Q: What does DFT (r2SCAN) give for perovskite CaMnO₃ (Pnma) (antiferromagnetic order between adjacent (010) planes) (remark: doubtful)?
A: The theoretical bandgap is 1.01 eV.
As measured, CaMnO3 (Pnma) has an optical gap of 1.55 eV (at room temperature, from the onset of optical conductivity).

Q: What does DFT (PBE) give for B2 BeCo?
A: The a-axis length is 2.592 Å, the crystal density is 6.482 g/cm^3 and the avg. NN distance r_NN is 2.244 Å.
In the lab, it shows a = 2.611 Å (CsCl type (B2)) and a density of 6.307 g/cm³ (X-ray density).

Q: What does PBEsol+SOC give for orthorhombic AuAg₂Sn₂ (Aea2)?
A: The density of states within about 0.2 eV of the Fermi energy is 0.309 states/eV per atom.

Q: What does PBE+U give for MgTl2FeF6 (Cmmm)?
A: The formation energy from the elements is -2.74 eV/atom.

Q: What does r2SCAN+rVV10 give for trigonal PbMgS₂ (P3m1)?
A: The hole effective mass m_h* harmonically averaged over directions is 0.640 m_0.

Task: estimate the DFT (PBEsol) result for epsilon-Au₃In.
Answer: density of states within about 0.2 eV of the Fermi energy 0.308 states/eV per atom

Task: estimate the DFT (PBE) result for Rh2O3(III)-type In₂O₃ ((001) in-plane biaxial strain of -1.5%).
Answer: distance from oxygen to the furthest atom in its first coordination sphere 2.346 Å and (001) out-of-plane strain 1.648 %

Q: What does HSE06@PBE give for cubic perovskite YAlO₃ (under 10 GPa)?
A: The theoretical minimum direct energy gap is 5.398 eV.